{"formula": "CaMg2CdO4", "sg": "Cmmm", "case": "+3% biaxial strain in the (001) plane", "xc": "r2SCAN meta-GGA", "volume [A^3/atom]": 12.2}
{"formula": "tetragonal MgTlP", "sg": "P4/nmm, No. 129", "xc": "r2SCAN meta-GGA", "remark": "doubtful: the gap is so narrow that the bands may be crossed or inverted", "calculated lowest direct band-gap energy E_dir [eV]": 0.446}
{"formula": "Sn2TaSe4Te2", "sg": "C2/m", "xc": "HSE06+D3(BJ)", "density of states within about 0.2 eV of the Fermi energy [states/eV per atom]": 0.204}
{"formula": "α-ZrSi", "sg": "Pnma", "xc": "DFT-LDA", "volume [A^3/atom]": 16.9, "measured": "volume = 17.41 Å³/atom (diffraction)"}
{"formula": "hexagonal SrMg5", "sg": "P6/mmm, No. 191", "case": "at the lattice parameters of SrIn5", "xc": "rev-vdW-DF2", "density of states within about 0.2 eV of the Fermi energy [states/eV per atom]": 0.450}
{"formula": "hexagonal MnAl2", "sg": "P6/mmm, No. 191", "xc": "RPA@PBEsol", "remark": "not the ground state; doubtful: it includes the strain energy of another functional's geometry", "heat of formation [eV/atom]": -0.03}
{"formula": "cubic WNi3", "sg": "Pm-3n, No. 223", "xc": "PET-OMAD-S (machine-learned potential)", "softest optical mode frequency at q = 0 (negative if unstable) [1/cm]": 88.73}
{"formula": "BaCa", "sg": "P4/mmm", "xc": "DFT (PBEsol)", "bulk resistivity at room temperature [uOhm cm]": 65.6}